With MACE-MPA-0 (machine-learned potential), we obtain for Cu3Au-type Ag<sub>3</sub>Au an average volume per atom of 18.0 Å3/atom. With PBE+rVV10L, we obtain for a free-standing 2D crystal of In<sub>2</sub>SSe in R3m (2 layers thick) a computed smallest valence-to-conduction band gap at the same k-point of 1.240 eV. With PBEsol, we obtain for Fe2P-type barium chloride a formation energy of -2.64 eV atom⁻¹. Experiment gives BaCl2 (Pnma) a formation enthalpy of -858.5 kJ/mol (298 K, experimental value from the JANAF tables). With PBEsol, we obtain for the Cu<sub>3</sub>InO<sub>2</sub> (0001) surface in R-3m (13.0 Å slab) a surface energy γ of 0.09 J/m2. Calculations on Co<sub>2</sub>Fe<sub>3</sub>Ni in P4/mmm with PBE yield a cell length a of 2.873 Å, a c-axis length of 8.365 Å, a calculated density of 8.276 g/cm^3, a mean nearest-neighbour distance of 2.458 Å and a shortest interatomic distance of 2.452 Å. With r2SCAN, we obtain for a free-standing 2D crystal of PtS<sub>7</sub>SeZr<sub>3</sub> an IP of 6.48 eV. Calculations on GaIn<sub>3</sub>Sb<sub>4</sub> in Cm with PBE yield a bulk modulus of 38 GPa. Calculations on the alpha-titanium (11-20) surface in P6<sub>3</sub>/mmc (10.3 Å slab) with PBEsol (remark: doubtful) yield a DOS within ~0.2 eV of E<sub>F</sub> of 1.181 states/eV per atom. Calculations on Al<sub>3</sub>AsP<sub>2</sub> in Cm with SevenNet-0+D3(BJ) (machine-learned potential) yield a formation energy of -0.54 eV atom⁻¹. Calculations on the Al<sub>2</sub>AsP (11-20) surface in R3m (13.9 Å slab) with PBE yield a conduction band minimum below the vacuum level of 4.52 eV. Calculations on a neutral calcium monovacancy (V<sub>Ca</sub>) in scheelite-type calcium selenate (periodic cell with 24 atoms) with LDA yield a net magnetic moment of the simulation cell (spin only) of 2 Bohr magnetons and a largest atomic spin magnetic moment of 0.281 Bohr magnetons. With r2SCAN, we obtain for the Ge<sub>2</sub>MoTi (010) surface in P-6m2 (9.1 Å slab) (remark: doubtful: it includes the strain energy of another functional's geometry) a surface energy γ of 1.68 J/m2. With PBE, we obtain for the TiW<sub>2</sub> (100) surface in Fmmm (6.3 Å slab) a DOS within ~0.2 eV of E<sub>F</sub> of 1.256 states/eV per atom. Calculations on the (010) surface of B33 ZrNi in Cmcm (14.8 Å film) with LDA yield a workfunction of 3.84 eV. Calculations on the AuPt (10-10) surface in R-3m (4.1 Å slab) with PET-OMat-S (machine-learned potential) yield a surface energy γ of 1.26 J/m2. Calculations on Al<sub>2</sub>C<sub>2</sub>Ti<sub>3</sub>Y<sub>3</sub> in P4mm with r2SCAN yield a DOS within ~0.4 eV of E<sub>F</sub> of 0.639 states/eV per atom.